Simulation summary

MS2 predicts that rhombohedral SnZnGe2O6 (space group No. 146) has a computed band gap of 2.58 eV.
SevenNet-l3i5 (machine-learned potential) gives tetragonal TiCrIr6 (space group No. 123) a formation energy of -0.47 eV/atom.
SevenNet-l3i5 (machine-learned potential) predicts that AgCu2TiSe4 (space group I-42m) has a bulk modulus of 55 GPa.
r2SCAN+D3(BJ) predicts that hexagonal TiVIr6 (space group No. 187) (P = 10 GPa) has a volume of 13.5 Å³/atom.
r2SCAN gives hexagonal Fe3N (space group No. 182) (↑↑↓↓) a magnetic moment of 0.00 μB/atom. As measured, Fe3N (ε, P6322) has a saturation moment per atom of 1.5 μB.
r2SCAN gives trigonal SrAlGeH (space group No. 156) ((10-10) biaxial strain, ε = -1%) (remark: without LO-TO splitting) a highest zone-center phonon of 1315 cm-1. Measurements on unstrained SrAlGeH (P3m1) find a highest zone-centre phonon of 1220 cm⁻¹ (powder, FT-IR absorption in a KBr pellet).
r2SCAN predicts that orthorhombic Ba2SrCdTe4 (space group No. 74) (Imma ordered phase, 46% dissimilar pairs) has an energy relative to the P2/m order of 0.114 meV/atom.
rev-vdW-DF2 predicts that skippenite (Bi2Se2Te) (+3.6% uniaxial strain parallel to [0001]) (remark: doubtful: two programs disagree under rev-vdW-DF2) has a hole mass (harmonic mean over directions) of 0.281 m_e.
PET-MAD-S 1.6 (machine-learned potential) predicts that monoclinic ScTi5N6 (space group No. 12) has a shear modulus (Hill average) of 157.8 GPa, a Young's modulus (Hill average) of 388.3 GPa, a Poisson's ratio (Hill average) of 0.230, a longitudinal speed of sound in a polycrystal of 9.312 km/s, a transverse speed of sound in a polycrystal of 5.513 km/s and an elastic Debye temperature of 849.1 K.
G0W0+BSE gives tetragonal AlGeTaO6 (space group No. 102) a refractive index at 589 nm with excitons of 2.094.
PET-OMat-S (machine-learned potential) gives tetragonal La2Cu3Sn6 (space group No. 107) a formation energy of -0.42 eV/atom.
SevenNet-0 (machine-learned potential) gives trigonal In5GaP3Sb3 (space group No. 156) a shear modulus (Hill average) of 13.22 GPa, a Young's modulus (Hill average) of 35.75 GPa, an elastic constant C11 of 59.30 GPa, an elastic constant C12 of 29.91 GPa, an elastic constant C13 of 29.28 GPa and an elastic constant C33 of 66.92 GPa.